Calculated properties

In the lab, GaN (F-43m) shows a highest zone-centre phonon of 552 cm⁻¹. At the DFT (PBEsol) level, zinc-blende GaN in F-43m (remark: without LO-TO splitting) shows a highest optical phonon frequency at Γ of 537 1/cm.

According to DFT (PBEsol), CuZn₂O₃ in Cm (remark: doubtful) has an average DOS within approximately ±0.4 eV of the Fermi level of 0.484 states/eV per atom and a near-EF spin polarization of -13.98 %.

At the r2SCAN+rVV10 level, ReSSe in P-3m1 (remark: doubtful: it includes the strain energy of another functional's geometry) shows a formation enthalpy of -0.25 eV atom⁻¹.

Measurements on Cu (Fm-3m) at ambient pressure find a volume of 11.49 Å³/atom (180 K, diffraction). At the EAM (force field) level, hcp copper in P6₃/mmc (at 3 GPa) shows a mean atomic volume of 11.8 A^3/atom.

According to MS2, a freestanding sheet of Pb₂SeTe has an electron affinity of 3.50 eV.

According to DFT (PBE), Zr₃Hf₃N₈ in Imm2 has a calculated minimum direct band gap of 0.903 eV.

At the DFT (PBEsol) level, CsSnBrCl₂ perovskite in P4/mmm (remark: doubtful: the gap is so narrow that the bands may be inverted) shows a conduction-band effective mass of 0.06 m_0.

At the DFT-LDA level, rock-salt vanadium carbide in Fm-3m shows an average DOS within approximately ±0.2 eV of the Fermi level of 0.547 states/eV per atom and an average Fermi velocity of 4.780 10⁵ m/s.

According to optB88-vdW, Li₂GeS₃ (lithium metathiogermanate) in Cc has a formation enthalpy of -1.07 eV atom⁻¹.

According to DFT (PBEsol), lacunar spinel Mo₄AlS₈ in F-43m (at 4.5 GPa) (remark: doubtful: the smearing may have much effect on the result) has a magnetic moment of 0.00 μ_B/atom.

According to DFT (PBEsol), MgGeZnO₃ in P3m1 has a lowest optical-branch frequency at the BZ center (negative for an imaginary mode) of -29.34 1/cm.

At the DFT (PBEsol) level, RbAgCl₂ in P-3m1 shows a theoretical density of 4.185 g/cm^3, a nearest-neighbor distance averaged over all atoms of 2.879 Å, an a-axis lattice constant of 4.119 Å, a lattice constant c of 7.137 Å and a Cl-site bond length averaged over the 3 nearest neighbours of 2.771 Å.

Measurements on ZrS2 (hexagonal, P-3m1) find a formation enthalpy of -577.4 kJ/mol, or -1.995 eV/atom (298 K). At the DFT-LDA level, ZrS₂ (zirconium disulfide) in I4₁/amd shows a formation enthalpy of -1.65 eV atom⁻¹.

At the HSE06@PBE level, Rb₅Cl₃Br₂ in Immm shows a calculated minimum direct band gap of 5.676 eV.

At the EAM (force field) level, CoPd2Ni in Cm shows a bulk modulus B of 173 GPa.

At the r2SCAN meta-GGA level, CrTi2VC4 in C2/m (-0.8% biaxial strain in the (100) plane) shows an average DOS within approximately ±0.2 eV of the Fermi level of 0.440 states/eV per atom, an energy relative to the unstrained structure of 2.369 meV per atom and an average in-plane stress (σxx + σyy)/2 (tensile > 0) of -5.186 GPa.

According to DFT (PBE), Pt₂TlS₃ in P-3m1 (-0.75% biaxial strain parallel to (0001)) has an out-of-plane strain normal to (0001) of 1.152 %.

Measurements on PtS2 (P-3m1) find a highest zone-centre phonon of 343 cm⁻¹ (film, Raman). At the PBE+D3(BJ) level, PtS₂ (platinum disulfide) in P-3m1 (ε_[1-100] = +2%, uniaxial) (remark: doubtful: differences from other cells or methods may come from unequal k-meshes, smearings or other settings; without LO-TO splitting) shows a highest optical phonon frequency at Γ of 330 1/cm.

According to DFT (PBEsol), Fe₃CoPd₃ in Cm has a mean atomic volume of 12.8 A^3/atom.

According to MACE-MPA-0 (machine-learned potential), WVO₄ in P2/c has a mean atomic volume of 11.4 A^3/atom.

At the DFT (PBEsol) level, Ca₂NH (calcium nitride hydride) in P-3m1 (ε_[0001] = -1%, uniaxial) shows a static εr of 16.7.

At the PET-MAD-S 1.6 (machine-learned potential) level, W3MoS12 in P4/mmm shows a Hill shear modulus of 33.52 GPa, an isotropic Young's modulus in the Voigt–Reuss–Hill (VRH) scheme of 91.70 GPa, a c11 of 240.3 GPa, a c12 of 52.88 GPa, a c13 of 54.08 GPa and a c33 of 239.5 GPa.

In the lab, Si0.5Ge0.5 (alloy, amorphous) shows an optical gap of 1.43 eV (film, hydrogenated a-Si,Ge:H, about 50 at.% Ge, magnetron sputtered, Tauc plot). At the GW (G₀W₀@PBE) level, zinc-blende SiGe in F-43m (-0.8% biaxial strain in the (110) plane) shows a calculated E_gap of 0.91 eV.

In the lab, FeF2 (P42/mnm) shows a C11 of 121.1 GPa (298 K), a C12 of 98.7 GPa (at 1.5 K), a C13 of 93.04 GPa (1.5 K) and a C33 of 184 GPa (1.5 K). According to DFT (PBEsol), FeF2 in P42/mnm (remark: not the ground state; doubtful: differences from other cells or methods may come from unequal k-meshes, smearings or other settings) has a Hill shear modulus of 35.64 GPa, an isotropic Young's modulus in the Voigt–Reuss–Hill (VRH) scheme of 96.69 GPa, a c11 of 163.5 GPa, a c12 of 131.4 GPa, a c13 of 89.19 GPa and a c33 of 114.6 GPa.